Computed values

Formula; Space group; System; Functional; Remark; Highest zone-center phonon [cm-1]; experimental value
perovskite potassium tantalum oxide; -; +2.4% equibiaxial strain in (111), other strain components zero; MACE-MPA-0 (machine-learned potential); without LO-TO splitting; 446; unstrained KTaO3 (Pm-3m): highest zone-centre phonon = 546 cm⁻¹ (single crystal, 300 K, hyper-Raman scattering)
AlGa3As4; P3m1; -; GFN1-xTB (tight binding); without LO-TO splitting; 328; -
Cs2AgBiCl6 double perovskite; Fm-3m; -; PBE; without LO-TO splitting; 256; highest zone-centre phonon = 280 cm⁻¹ (single crystal, Raman spectroscopy at 532 nm)
Au2AgLiBr8; P-1; -; SevenNet-0+D3(BJ) (machine-learned potential); without LO-TO splitting; 234; -
Ga2In2As3Sb; Pm; -; PET-MAD-S 1.6 (machine-learned potential); without LO-TO splitting; 249; -
Ga2NBr; P3m1; -; rVV10; without LO-TO splitting; 586; -
AlGaIn2O6; P-6m2; biaxially strained by +1.2% in the (0001) plane; PBEsol; without LO-TO splitting; 725; -
Hf2SSe3; P3m1; biaxially strained by -2% in the (0001) plane; PBE+D3(BJ); without LO-TO splitting; 315; -
WGeSi; I4mm; at 6 GPa; PET-OMat-S (machine-learned potential); without LO-TO splitting; 365; -
GePbC; P3m1; -; MACE-MPA-0 (machine-learned potential); without LO-TO splitting; 588; -
As2S3; C2/m; on the lattice of As2Se3; revPBE+D3(BJ); without LO-TO splitting; 342; -
orthorhombic platinum monosilicide; -; biaxially strained by +2% in the (001) plane; PBEsol; without LO-TO splitting; 398; -
HfTiSe4; P-3m1; -; PBE+D3(BJ); without LO-TO splitting; 289; -
AgInP2O6; C2; -; MACE-MPA-0+D3(BJ) (machine-learned potential); without LO-TO splitting; 967; -
Zr2CaSrO6; I-42m; -; SevenNet-0 (machine-learned potential); without LO-TO splitting; 782; -
CoAl2; I4/mmm; -; MACE-MPA-0 (machine-learned potential); without LO-TO splitting; 437; -
CuAl; Pm-3m; -; EAM (force field); without LO-TO splitting; 240; -
HfV; P-6m2; -; MACE-MPA-0 (machine-learned potential); without LO-TO splitting; 96; -
GaInAsSb; R3m; biaxially strained by +1.2% in the (0001) plane; PBE; without LO-TO splitting; 204; -
wurtzite boron monophosphide; -; -; PBE; without LO-TO splitting; 798; BP (zinc blende, F-43m): highest zone-centre phonon = 794 cm⁻¹ (300 K, Raman scattering)
wurtzite cadmium(II) telluride; -; biaxially strained by +3% in the (0001) plane; PET-OMat-S (machine-learned potential); without LO-TO splitting; 131; unstrained CdTe (F-43m): highest zone-centre phonon = 141 cm⁻¹ (Raman scattering)
CaSnTi2O6; Pmm2; -; MACE-MPA-0 (machine-learned potential); without LO-TO splitting; 804; -
lithium orthothiophosphate; I-42m; uniaxially strained by +2% along [110]; optB88-vdW; without LO-TO splitting; 503; -
wurtzite gallium(III) arsenide; -; biaxially strained by +1% in the (10-10) plane; PBEsol+D3; without LO-TO splitting; 268; GaAs (P63mc): highest zone-centre phonon = 267 cm⁻¹ (nanostructure, Raman scattering at room temperature)
CoMnB2; I-4m2; -; SevenNet-l3i5 (machine-learned potential); without LO-TO splitting; 613; -
BaCdFeH6; F-43m; -; PBEsol; without LO-TO splitting; 1703; -
wurtzite gallium(III) antimonide; -; -; MACE-MPA-0 (machine-learned potential); without LO-TO splitting; 203; GaSb (F-43m): highest zone-centre phonon = 226 cm⁻¹ (by Raman scattering, on a bulk sample)
Ge3Si5; Cmm2; uniaxial strain ∥ [010]: +1.6%, transverse dimensions constant; MACE-MPA-0 (machine-learned potential); without LO-TO splitting; 399; -
ZnCdMg2S4; Pm; constrained to the Mg2CdZnSe4 lattice; PBE; without LO-TO splitting; 271; -
Al7CuNb2Ta; Cm; -; PET-OMAD-S (machine-learned potential); without LO-TO splitting; 368; -
α-germanium monotelluride; -; biaxially strained by +3% in the (0001) plane; WC; without LO-TO splitting; 102; unstrained GeTe (rhombohedral, R3m): highest zone-centre phonon = 122 cm⁻¹ (A1 mode, Raman)
MoCaBa2O6; Fm-3m; -; SevenNet-0 (machine-learned potential); without LO-TO splitting; 776; highest zone-centre phonon = 802 cm⁻¹ (powder, Raman)